Computed values

ScTlF$_{6}$ (R$\bar{3}$), P = 10 GPa; DFT-PBEsol (remark: without LO-TO splitting); highest Γ-point phonon frequency 590 cm^-1
CuCo$_{2}$Zr$_{2}$ (Immm); PET-OMat-S (machine-learned potential) (remark: without LO-TO splitting); highest Γ-point phonon frequency 255 cm^-1
BiTeF (P6$_{3}$mc), (0001) plane strained biaxially by -1%; DFT-r2SCAN (remark: without LO-TO splitting); highest Γ-point phonon frequency 218 cm^-1
BaMgB₂O₅ (C2); DFT-HSE06 (remark: without LO-TO splitting); highest Γ-point phonon frequency 1396 cm^-1
V$_{2}$Mg$_{2}$O$_{7}$ (C2/m); r2SCAN+D3(BJ) (remark: without LO-TO splitting); highest Γ-point phonon frequency 938 cm^-1
SnAl$_{3}$Ru$_{4}$ (Pmmm); DFT-PBEsol (remark: without LO-TO splitting); highest Γ-point phonon frequency 350 cm^-1
CdHgBeTe$_{3}$ (Imm2); DFT-r2SCAN (remark: without LO-TO splitting); highest Γ-point phonon frequency 422 cm^-1
CdMgLi$_{2}$Sb$_{2}$ (P$\bar{4}$m2); DFT-PBEsol (remark: without LO-TO splitting); highest Γ-point phonon frequency 320 cm^-1
Hg$_{5}$S$_{2}$SeTe$_{2}$ (C2/m); DFT-r2SCAN (remark: without LO-TO splitting); highest Γ-point phonon frequency 212 cm^-1
BiTl$_{3}$Te$_{4}$ (I4/mmm); HSEsol (remark: without LO-TO splitting); highest Γ-point phonon frequency 104 cm^-1
WB$_{2}$ (R$\bar{3}$m); DFT-PBEsol (remark: without LO-TO splitting); highest Γ-point phonon frequency 757 cm^-1
In$_{3}$PSb$_{2}$ (Pmm2); DFT-r2SCAN (remark: without LO-TO splitting); highest Γ-point phonon frequency 305 cm^-1
AuTa$_{3}$ (P4/mmm); PET-OMAD-S (machine-learned potential) (remark: without LO-TO splitting); highest Γ-point phonon frequency 175 cm^-1
YKS$_{2}$ (R3m); DFT-r2SCAN (remark: without LO-TO splitting); highest Γ-point phonon frequency 276 cm^-1
IrAsTe (P2$_{1}$3); PET-OMAD-S (machine-learned potential) (remark: without LO-TO splitting); highest Γ-point phonon frequency 240 cm^-1
TiPbO$_{3}$ (Pm$\bar{3}$m), using the PbWO$_{3}$ cell parameters; HSE12 (remark: without LO-TO splitting); highest Γ-point phonon frequency 455 cm^-1; vs experiment: unstrained TiPbO3 (tetragonal, P4mm): highest zone-centre phonon = 794 cm⁻¹ (single crystal, A1(LO3) mode, Raman)
Al$_{4}$Ga$_{2}$PNAs$_{4}$ (Cm); PET-MAD-S 1.6 (machine-learned potential) (remark: without LO-TO splitting); highest Γ-point phonon frequency 592 cm^-1
ZnNiBaF$_{6}$ (P312); DFT-HSE06 (remark: without LO-TO splitting); highest Γ-point phonon frequency 443 cm^-1
Al$_{2}$MgO$_{4}$ (R3m); DFT-PBEsol (remark: without LO-TO splitting); highest Γ-point phonon frequency 759 cm^-1; vs experiment: Al2MgO4 (cubic spinel, Fd-3m): highest zone-centre phonon = 782 cm⁻¹ (single crystal, Raman spectroscopy)
V$_{3}$NbTa (Cm), P = 3 GPa; DFT-PBEsol (remark: without LO-TO splitting); highest Γ-point phonon frequency 234 cm^-1
Ti2TaNbC4 (Pmmm); PET-OMAD-S (machine-learned potential) (remark: without LO-TO splitting); highest Γ-point phonon frequency 707 cm^-1
WVNb (P$\bar{3}$m1), +1.8% [0001]/[1$\bar{1}$00] shear strain; DFT-r2SCAN (remark: without LO-TO splitting); highest Γ-point phonon frequency 273 cm^-1
Sn$_{5}$PbTe$_{6}$ (C2/m); PET-MAD-S 1.6 (machine-learned potential) (remark: without LO-TO splitting); highest Γ-point phonon frequency 111 cm^-1
Ga$_{5}$P$_{3}$Sb$_{2}$ (R3m); DFT-PBEsol (remark: without LO-TO splitting); highest Γ-point phonon frequency 354 cm^-1
AlCuAu (P3m1); DFT-PBEsol (remark: without LO-TO splitting); highest Γ-point phonon frequency 273 cm^-1
SnSiO$_{4}$ (Cmmm), +1.5% [001]/[010] shear strain; DFT-PBEsol (remark: without LO-TO splitting); highest Γ-point phonon frequency 826 cm^-1
PtHf$_{2}$S$_{4}$Se$_{2}$ (C2/m); r2SCAN+D3(BJ) (remark: without LO-TO splitting); highest Γ-point phonon frequency 333 cm^-1
1T-HfS2 (P-3m1); DFT (LDA) (remark: without LO-TO splitting); highest Γ-point phonon frequency 336 cm^-1; vs experiment: highest zone-centre phonon = 336 cm⁻¹ (single crystal, Raman scattering)
Ta$_{2}$Ba$_{2}$O$_{7}$ (Imma), +2.4% [001]/[010] shear strain; DFT-PBEsol (remark: without LO-TO splitting); highest Γ-point phonon frequency 849 cm^-1
Zn$_{2}$Cd$_{4}$Se$_{2}$Te$_{3}$S (P1), (100) plane strained biaxially by +2%; DFT-HSE06 (remark: without LO-TO splitting); highest Γ-point phonon frequency 261 cm^-1
Ni$_{2}$HfAs$_{2}$ (P$\bar{3}$m1); PET-OMat-S (machine-learned potential) (remark: without LO-TO splitting); highest Γ-point phonon frequency 284 cm^-1
BaWO3 (Pm-3m); DFT-HSE06 (remark: without LO-TO splitting); highest Γ-point phonon frequency 579 cm^-1